Calculated properties

[GGA-PBE] In2YAlN4 (space group Cm, no. 8): computed E_g (direct) = 0.978 eV
[HSE06@PBE] WMoS2Se2 (space group Pm, no. 6), -4.5% biaxial strain in the (001) plane, other dimensions held: computed E_g (direct) = 1.635 eV [lab value: WMoS2Se2 (alloy, P63/mmc): optical gap 1.74 eV (nanostructure, UV-Vis absorbance)]
[GGA-PBE] HfSi2C3 (space group I-4m2): computed E_g (direct) = 0.380 eV
[HSE06@PBE] CdGe2Br6 (space group P-3m1, no. 164): computed E_g (direct) = 3.044 eV
[GW (G0W0 from PBEsol)] Al3AsSb2 (space group Imm2, no. 44), +2.4% biaxial strain in the (001) plane: computed E_g (direct) = 1.677 eV
[GW (G0W0 from PBE)] Ba3SeTe2 (space group P-6m2, no. 187): computed E_g (direct) = 3.125 eV
[vdW-DF2] CdZn3O4 (space group Amm2), +1% biaxial strain in the (001) plane: computed E_g (direct) = 0.390 eV [lab value: CdZn3O4 (alloy, P63mc): band gap 2.46 eV (film, near-band-edge luminescence)]
[GW (G0W0 from PBE)] 3C-aluminum nitride: computed E_g (direct) = 5.417 eV [lab value: AlN (F-43m): smallest direct gap 5.93 eV (film, spectroscopic ellipsometry)]
[PBE+D3(BJ)] Sb2S3 (space group C2/m), -3% biaxial strain in the (001) plane: computed E_g (direct) = 0.937 eV [lab value: unstrained Sb2S3 (Pnma): smallest direct gap 1.72 eV (single crystal, direct, optical absorption)]
[PBE0@PBE] CdZnIn4O8 (space group F-43m, no. 216): computed E_g (direct) = 3.387 eV
[GW (G0W0 from LDA)] KSr2AsBr2 (space group P-6m2, no. 187): computed E_g (direct) = 0.990 eV
[LAK] Ga7P5As2 (space group R3m, no. 160): computed E_g (direct) = 1.882 eV
[GGA-PBEsol] IrHf2TaO8 (space group Cmm2, no. 35): computed E_g (direct) = 0.842 eV
[GGA-PBEsol] CdHfAs2O8 (space group I-4m2, no. 119), -2.4% biaxial strain in the (001) plane, other dimensions held: computed E_g (direct) = 3.361 eV
[r²SCAN] alumina (space group R-3, no. 148), +0.8% biaxial strain in the (0001) plane: computed E_g (direct) = 6.479 eV [lab value: unstrained Al2O3 (R-3c): band gap 8.8 eV]
[HSE] Ge2Si3 (space group R-3m, no. 166): computed E_g (direct) = 1.500 eV
[B3LYP] indium monosulfide (space group P63/mmc, no. 194), on the lattice of InSe: computed E_g (direct) = 1.478 eV [lab value: unstrained InS (orthorhombic, Pnnm): smallest direct gap 2.58 eV (single crystal, 10 K, optical absorption)]
[HSE06@PBE] Zn2SSe (space group P3m1, no. 156), -1.5% uniaxial strain along [0001]: computed E_g (direct) = 2.710 eV
[HSE] rock-salt LiBr (space group Fm-3m): computed E_g (direct) = 6.213 eV [lab value: band gap 7.6 eV (rock salt, mostly low-temperature values)]
[HSE06@PBE] MgZnSe2 (space group P-4m2): computed E_g (direct) = 2.648 eV
[HSE06@PBE] ZnSiN2 (space group P3m1), +0.5% uniaxial strain along [0001]: computed E_g (direct) = 2.211 eV
[r²SCAN] zinc metasilicate (space group C2/m, no. 12), +3% uniaxial strain along [010], other dimensions held: computed E_g (direct) = 3.494 eV
[PBE0] HgMgSeTe (space group Pmm2, no. 25): computed E_g (direct) = 1.763 eV
[HSE] ScY2AlO6 (space group R3): computed E_g (direct) = 6.500 eV
[r2SCAN+D3(BJ)] α-lead(II) oxide (space group P4/nmm, no. 129), -1% biaxial strain in the (001) plane: computed E_g (direct) = 2.644 eV [lab value: unstrained PbO (P4/nmm): smallest direct gap 2.84 eV (300 K, optical absorption)]
[HSE06@PBE] Cd4Zn2SSe5 (space group P3m1, no. 156): computed E_g (direct) = 1.499 eV
[SCAN] Pb2ZrTiO6 (space group Pmm2), -1% biaxial strain in the (001) plane: computed E_g (direct) = 2.764 eV
[GLLB-SC] cubic zinc indium sulfide: computed E_g (direct) = 2.763 eV [lab value: ZnIn2S4 (hexagonal, P63mc): band gap 2.5 eV (powder, 300 K, UV-Vis diffuse reflectance)]
[PBE+D3] AgLiCl2 (space group R-3m, no. 166), +0.5% uniaxial strain along [0001]: computed E_g (direct) = 3.086 eV
[r²SCAN] In2Ga2AlP5 (space group R3m, no. 160): computed E_g (direct) = 1.183 eV
[GGA-PBEsol] GaAl3B2N6 (space group P3m1, no. 156), at 12 GPa: computed E_g (direct) = 3.821 eV
[PBE+D3(BJ)] In8TeSSe6 (space group Cm, no. 8), -1.6% biaxial strain in the (100) plane: computed E_g (direct) = 0.585 eV